Compound	Space group	Case	Functional	Result	experimental value
Li4Fe3F12	P1	transition: Curie	r2SCAN+U fit to orders, Monte Carlo	T_C from J_ij fitted to energies of spin configurations 92 K	-
YAu3	Pmmn	-	r²SCAN	crystallographic density D_x 14.24 g/cm3; signed distance to the hull of all other phases (positive above) -27 meV atom⁻¹; atomization energy per atom 4.36 eV/atom; electronic density of states at the Fermi level N(E_F) 0.32 per eV per atom	-
V3CoB4	Immm	-	GGA-PBE	incompressibility 237 GPa	-
NaIn2AlF6	Fm-3m	-	HSE	computed direct band gap 4.13 eV	-
CsPb2I5	I4/mcm	-	r2SCAN+rVV10	relative Pb(s) contribution to the VB-edge states 4 %	-
Cs3Ag2O4	Cmcm	-	r²SCAN	decomposition energy per O2 released 1.16 eV per molecule; first-stage gravimetric O2 release capacity 2.4 %	-
ScTiNbB6	P-6m2	-	r²SCAN	incompressibility 252 GPa	-
Li4Pt5O12	P2/m	-	r²SCAN	net Bader charge of oxygen -0.96 e	-
LaNd2Ta3O12	P2_1	-	r2SCAN+rVV10	incompressibility 166 GPa	-
RbTiTaO5	P2_1/m	-	r²SCAN	average volume per atom 16 Å³/atom	-
CaFeAs2	P2_1/m	-	r²SCAN	maximum local moment m_max 2.86 Bohr magnetons; net magnetization 0.00 T; lowest energy among non-FM spin configurations, referenced to FM -238 meV per magnetic atom	-
Ba2Eu2Sb2O	I4/mmm	-	GGA-PBE	average volume per atom 32 Å³/atom	-
ZrTa8S	P4/nmm	-	GGA-PBE	crystallographic density D_x 14.10 g/cm3; signed distance to the hull of all other phases (positive above) 55 meV atom⁻¹; atomization energy per atom 7.71 eV/atom; electronic density of states at the Fermi level N(E_F) 1.14 per eV per atom	-
Lu3Ir3Ga8	Immm	-	r²SCAN	ΔH_f -0.7 eV/atom	-
RbMn3CrS4	P2	-	r²SCAN	magnetization M 0.0 μB/atom	-
CoF3	C2/c	-	r2SCAN+U fit to orders	spin-wave bandwidth (total-energy mapping method) 68 meV; Curie–Weiss temperature Θ_CW from exchange parameters fitted to magnetic orderings -563 K; spin-wave velocity (total-energy mapping) 22.7 km/s; Néel temperature in the mean-field approximation from a fit to the energies of magnetic configurations 525 K	-
K2CoPdF6	P-1	transition: Curie	r2SCAN linear response, mean field	MFA Curie temperature from linear-response J_ij 571 K	-
KLaFe(CN)6	P-31c	-	r²SCAN	average volume per atom 18 Å³/atom	volume = 18.24 Å³/atom (150 K, diffraction)
Cs4CuHgO4	C2/c	-	r2SCAN+rVV10	crystallographic density D_x 5.32 g/cm3; signed distance to the hull of all other phases (positive above) 93 meV atom⁻¹; atomization energy per atom 3.06 eV/atom	-
Ba4Cu3ReO12	R-3m	-	GGA-PBEsol	ΔH_f -1.8 eV/atom	-
Rb3NaAu4	I-4m2	-	HSE	computed direct band gap 1.93 eV	-
Ni2MnSi	Pmmn	-	r²SCAN	computed E_g 0.0 eV	-
TiVF6	R-3	-	r2SCAN+U fit to orders	spin-wave bandwidth (total-energy mapping method) 22 meV; Curie–Weiss temperature Θ_CW from exchange parameters fitted to magnetic orderings 89 K; spin-wave stiffness constant from a fit to the energies of magnetic configurations 104 meV Å²	-
YAcNb2O8	C2	-	HSE	computed E_g 5.3 eV	-
Sr2Co2O5	Amm2	-	r2SCAN+U	magnetization M 0.0 μB/atom	-
KSiBO4	R-3m	-	r2SCAN+rVV10	magnetization M 0.0 μB/atom	-
AgNiF3	R-3	-	r2SCAN+U	crystallographic density D_x 5.52 g/cm3; signed distance to the hull of all other phases (positive above) 32 meV atom⁻¹	-
GdBrCl	R3m	-	r2SCAN+rVV10	maximum local moment m_max 7.30 Bohr magnetons; net magnetization 1.12 T; lowest energy among non-FM spin configurations, referenced to FM 0.0 meV per magnetic atom	-
GdMgSn	I4/mmm	-	r²SCAN	ΔH_f -0.6 eV/atom	-
Sr3Fe2RuO9	P4/mmm	-	r²SCAN	magnetization M 0.7 μB/atom	-
pyrochlore Eu2Pt2O7	-	-	r2SCAN+rVV10	ΔH_f -2.0 eV/atom	-
CeIrIn5	P4/mmm	-	r²SCAN	crystallographic density D_x 9.09 g/cm3; signed distance to the hull of all other phases (positive above) -48 meV atom⁻¹; atomization energy per atom 3.82 eV/atom; electronic density of states at the Fermi level N(E_F) 0.50 per eV per atom	-